| formula | symmetry | system | theory | remark | result | experiment |
|---|---|---|---|---|---|---|
| Si5C | I-4m2 | +2.25% biaxial strain parallel to (001), zero out-of-plane strain | N12-SX | doubtful | computed min. direct gap 0.271 eV | - |
| Ca3La2 | R-3m | - | r²SCAN+SOC | - | volume per atom 41 Å3/atom | - |
| chalcopyrite silver selenogallate | - | - | DFT (r2SCAN) | without LO-TO splitting | highest optical phonon frequency at Γ 240 cm⁻¹ | highest zone-centre phonon 252 cm⁻¹ (by infrared spectroscopy) |
| CuNb3O8 | C2/c | - | hybrid DFT (HSE06) | - | Cu-site bond length averaged over the 6 nearest neighbours 2.298 Å | - |
| Ag2CdGeSe2Te2 | C2 | - | DFT-PBEsol | - | minimum optical phonon frequency ω_min at the Γ point (imaginary modes negative) 27.76 cm⁻¹ | - |
| LiCaYF6 | P3 | - | hybrid DFT (HSE06) | doubtful | hole effective mass (harmonic mean over directions) 1.825 m₀ | - |
| CsZn4BiAs2 | P4/mmm | uniaxially strained by +2% along [001], zero transverse strain | hybrid DFT (HSE06) | doubtful | computed min. direct gap 0.205 eV | - |
| RbKCaSnO4 | P2/m | under biaxial strain of +1.5% in the (001) plane | DFT (r2SCAN) | without LO-TO splitting | highest optical phonon frequency at Γ 523 cm⁻¹ | - |
| Rh4Ni | I4/m | under 10 GPa | HSE03 | - | minimum optical phonon frequency ω_min at the Γ point (imaginary modes negative) 156.1 cm⁻¹ | - |
| AlBAs2 | P-4m2 | -1% biaxial strain in the (001) plane | DFT-PBEsol | - | energy relative to the unstrained structure 1.998 meV/atom; mean in-plane stress (negative in compression) -1.785 GPa | - |
| Pb5SSe3Te | I4mm | uniaxially strained by -0.75% along [001] | hybrid DFT (HSE06) | - | ⟨ε_⊥⟩ 0.094 % | - |
| Pd4Ni | C2/m | - | DFT-PBEsol | - | electronic DOS in a window of about ±0.4 eV centered on the Fermi energy 1.512 states/eV per atom; spin polarisation near the Fermi level -34.40 %; largest local magnetic moment (spin contribution) 0.932 μ_B | - |